Crystal & Space group & Case & Theory & Remark & Result & expt. \\
\hline
rhombohedral SnS$_2$ & R$\bar{3}$m & - & PET-MAD-S 1.6+D3(BJ) (machine-learned potential) & without LO-TO splitting & highest optical phonon frequency at Γ 370 cm^-1 & SnS2 (P-3m1): highest zone-centre phonon = 339 cm⁻¹ (single crystal, room-temperature far-infrared reflectivity) \\
tetragonal CuSr$_2$ & I4/mmm & - & rMS-RPBEl & - & E$_{form}$ 0.08 eV per atom & - \\
orthorhombic AuAgBaS$_2$ & Cmme & - & r2SCAN & - & harmonic average of the effective mass of holes over crystal directions 0.384 m0 & - \\
Nb5Pd & Cmmm & -1% biaxial strain in the (010) plane & HSE06 & without LO-TO splitting & highest optical phonon frequency at Γ 249 cm^-1 & - \\
CuAgGa2Br8 & C2 & - & r2SCAN & - & D$_{calc}$ 4.130 g/cm³; mean nearest-neighbor separation 2.387 Å; lattice parameter a 8.431 Å; lattice constant b 10.66 Å; c-axis length 8.498 Å; lattice angle β of the conventional cell 90.05 ° & - \\
Fe3Pb & P63/mmc & - & MS-B86bl & - & electronic density of states near the Fermi level (within about 0.2 eV) 0.619 states/eV per atom; spin polarisation near the Fermi level -29.67 %; maximum local spin moment 2.602 Bohr magnetons & - \\
L12 MnNi$_3$ & - & - & LDA+SOC & - & net spin moment 1.08 μ_B/atom & saturation moment per atom = 1.02 μB (atomically ordered) \\
trigonal LaAl$_2$SiSn & P3m1 & - & PBEsol & - & lowest q = 0 optical phonon frequency ν$_{opt}$ (minus sign if imaginary) 87.02 cm^-1; phonon-limited basal-plane resistivity at room temperature 23.52 μΩ cm; phonon-limited electrical resistivity ρ$_c$ at room temperature 153.6 μΩ cm; electron-phonon coupling strength λ 0.455; mean free path of electrons at room temperature 6.207 nm & - \\